Simulation summary

PBEsol predicts that Ta3Co2NiSi3 (P3m1) (remark: doubtful: it includes the strain energy of another functional's geometry) has a formation energy per atom of -0.4 eV atom⁻¹.
LDA gives Sc2Ge2Se5 (P-3m1) an elastic modulus C13 of 21.58 GPa, an elastic modulus C33 of 62.72 GPa and an elastic modulus C44 of 15.63 GPa.
PET-OMAD-S (machine-learned potential) gives Ga3PAs2 (Imm2) (remark: without LO-TO splitting) a highest-frequency Γ mode without LO–TO splitting of 351 cm-1.
HSEsol gives NbScN2O (Cmmm) (+1% uniaxial strain along [010]) a calculated band-gap energy of 2.2 eV.
When Bi2Ca (Cmcm) is measured, a = 4.696, b = 17.081, c = 4.611 Å (orthorhombic ZrSi2 type, 300 K, powder XRD, on the paper's own axes). r2SCAN predicts that Bi2Ca (Cmcm) has a cell parameter a of 4.777 Å, a lattice parameter b of 17.32 Å, a lattice parameter c of 4.530 Å, a density of 8.118 g cm⁻³ and an average nearest-neighbor distance of 3.271 Å.
PET-OMat-S (machine-learned potential) gives ordered Sn0.375Ge0.625 (P-43m) a formation energy per atom of 0.0 eV atom⁻¹.
PBEsol gives Al4InAs3Sb2 (R3m) an average electron effective mass of 0.08 m_0.
PBE+D3(BJ) predicts that In4Te2SeS (P3m1) has a bulk modulus B_0 of 26 GPa.
PET-OMat-S (machine-learned potential) gives NiPtRu2 (P3m1) (remark: without LO-TO splitting) a highest-frequency Γ mode without LO–TO splitting of 271 cm-1.
r²SCAN+rVV10 gives Mn2BiCl (P-6m2) a largest local spin magnetic moment μ_spin of 4.262 μ_B.
PBE gives WTaN2 (P3m1) (+1.6% biaxial strain in the (0001) plane, other dimensions held) a DOS within ~0.2 eV of E_F of 0.635 states/eV per atom, a strain energy of 9.292 meV atom⁻¹ and a ⟨σ_∥⟩ (tension positive) of 7.355 GPa.
PBE predicts that SnGeO4 (Cmmm) (-1.5% biaxial strain in the (010) plane) has an average electron effective mass of 0.19 m_0.